wurtzite-kesterite AZTS, +1.5% biaxial strain in the (001) plane by PBEsol => volume 22.6 Å³/atom
Mo2CuAl5 [P4/mmm, No. 123] by PET-OMAD-S (machine-learned potential) => volume 14.4 Å³/atom
MgV2S4 [C2/m, No. 12] by HISS (remark: doubtful: a missing or small moment may come from starting with too little spin, or none) => volume 16.4 Å³/atom
Sn2ZrSe6 [R-3, No. 148] by HSE06+D3(BJ) => volume 24.8 Å³/atom
La3SeS2 [P-3m1] by HSE06 => volume 26.1 Å³/atom
Ti2MoRu [P4/mmm] by HSE06 => volume 14.9 Å³/atom
In3GaB2Sb6 [P3m1, No. 156] by PET-OMat-S+D3(BJ) (machine-learned potential) => volume 27.7 Å³/atom
K6H4IBr [C2/m, No. 12] by optB88-vdW => volume 28.2 Å³/atom
MoCu2 [I4/mmm, No. 139] by r2SCAN => volume 12.9 Å³/atom
monocalcium gallate [Cmcm, No. 63] by PBEsol => volume 10.3 Å³/atom [lab value: CaGa2O4 (P21/c): volume = 13.29 Å³/atom (diffraction)]
W4TiC5 [Amm2, No. 38] by PBEsol => volume 10.3 Å³/atom
La2IrTe [R-3m, No. 166] by r2SCAN+rVV10 => volume 29.9 Å³/atom